{"formula": "ordered Sn0.25Ge0.75S", "sg": "#65", "xc": "PET-OMAD-S (machine-learned potential)", "ΔE_f [eV atom⁻¹]": -0.3}
{"formula": "LuHgSn", "sg": "F-43m", "xc": "DFT (PBEsol)", "remark": "without LO-TO splitting", "maximum zone-center phonon frequency (no LO-TO splitting) [cm⁻¹]": 123}
{"formula": "Ti2N2ClBr", "sg": "#25", "case": "+1.5% biaxial strain in the (001) plane", "xc": "MACE-MPA-0+D3(BJ) (machine-learned potential)", "remark": "without LO-TO splitting", "maximum zone-center phonon frequency (no LO-TO splitting) [cm⁻¹]": 550}
{"formula": "Al2Ga2SbAs3", "sg": "#8", "xc": "PET-OMat-S (machine-learned potential)", "remark": "without LO-TO splitting", "maximum zone-center phonon frequency (no LO-TO splitting) [cm⁻¹]": 335}
{"formula": "Cu2Ni2Co", "sg": "#160", "case": "-1.5% biaxial strain in the (0001) plane", "xc": "DFT (PBEsol)", "lattice parameter a [Å]": 2.430, "cell length c [Å]": 30.79, "crystallographic density D_x [g/cm3]": 9.601, "average nearest-neighbor distance ⟨d_NN⟩ [Å]": 2.426, "min. Cu–1NN distance [Å]": 2.430, "longest Cu–neighbour distance in the first coordination sphere [Å]": 2.522}
{"formula": "La8O8STe3", "sg": "P4/mmm", "xc": "WC", "theoretical band gap [eV]": 1.9}
{"formula": "AgAu4", "sg": "#166", "xc": "DFT (PBE)", "atomic volume [Å^3/atom]": 18}
{"formula": "ZrHfSi2O8", "sg": "#119", "xc": "DFT (PBE)", "remark": "without LO-TO splitting", "maximum zone-center phonon frequency (no LO-TO splitting) [cm⁻¹]": 980, "measured": "ZrHfSi2O8 (alloy, I41/amd): highest zone-centre phonon 1014 cm⁻¹ (Raman spectroscopy)"}